Q: What does GGA-PBE give for Ba₂VCl₆ [#225]?
A: The atomic volume is 25.8 Å3/atom.

Task: estimate the r²SCAN+rVV10 result for Na₂LiDyCl₆ [#146].
Answer: atomic volume 24.5 Å3/atom

Task: estimate the r²SCAN+U result for CrTiCl₂F₄ [#15].
Answer: atomic volume 19.9 Å3/atom

Task: estimate the r²SCAN result for FeCoSi [#71].
Answer: atomic volume 10.7 Å3/atom

Task: estimate the r²SCAN result for Na₃AsF₆ [#12].
Answer: atomic volume 14.3 Å3/atom

Q: What does r²SCAN give for TlRuO4 [C2/c]?
A: The atomic volume is 12.5 Å3/atom.

Q: What does GGA-PBEsol give for RaTe₂ [#15]?
A: The atomic volume is 41.7 Å3/atom.

Q: What does GGA-PBE give for NdHo₂O₄I [#63]?
A: The atomic volume is 18.8 Å3/atom.

Q: What does r²SCAN+rVV10 give for NaB3O5 [P21]?
A: The atomic volume is 9.4 Å3/atom.
Experiment gives NaB3O5 (P21/c) a volume of 11.12 Å³/atom (diffraction).

Task: estimate the r²SCAN result for SrHf(BO₃)₂ [#11].
Answer: atomic volume 11.3 Å3/atom

Q: What does GGA-PBE give for RbNaFe₂O₄ [#7]?
A: The atomic volume is 16.6 Å3/atom.

Q: What does r²SCAN give for ZrGa3 [P63/mmc]?
A: The atomic volume is 17.0 Å3/atom.
As measured, ZrGa3 (I4/mmm) has a volume of 17.21 Å³/atom (diffraction).

Task: estimate the GGA-PBE result for ZrO₂ (zirconia) [#63].
Answer: atomic volume 22.5 Å3/atom
As measured, ZrO2 (P21/c) has a volume of 11.70 Å³/atom (diffraction).

Task: estimate the r²SCAN result for LiCuMnF₆ [#102].
Answer: atomic volume 11.3 Å3/atom

Task: estimate the r²SCAN+rVV10 result for InCl (indium(I) chloride) [#225].
Answer: atomic volume 31.5 Å3/atom
Measurements on InCl (P213) find a volume of 29.56 Å³/atom (diffraction).

Task: estimate the r²SCAN result for Ta3N2 [Cmcm].
Answer: atomic volume 12.4 Å3/atom

Task: estimate the r²SCAN+rVV10 result for BaCaCl4 [P21/c].
Answer: atomic volume 26.1 Å3/atom

Task: estimate the r²SCAN result for WBeSi [#63].
Answer: atomic volume 11.6 Å3/atom

Q: What does GGA-PBE give for Mn₂CoNiSb₂ [#115]?
A: The atomic volume is 16.7 Å3/atom.

Q: What does GGA-PBE give for BaCdGe [Pnma]?
A: The atomic volume is 28.9 Å3/atom.
Measurements on BaCdGe (P63/mmc) find a volume of 29.99 Å³/atom (diffraction).

Q: What does GGA-PBE give for GdLuN₂ [#166]?
A: The atomic volume is 14.5 Å3/atom.

Task: estimate the r²SCAN result for KMo₄S₈ [#187].
Answer: atomic volume 23.1 Å3/atom

Q: What does r²SCAN give for Bi₂AlO₂F₅ [#12]?
A: The atomic volume is 15.0 Å3/atom.

Task: estimate the r²SCAN result for GaPO₄ (gallium phosphate) [#82].
Answer: atomic volume 14.9 Å3/atom
In the lab, GaPO4 (P3121) shows a volume of 12.60 Å³/atom (173 K, diffraction).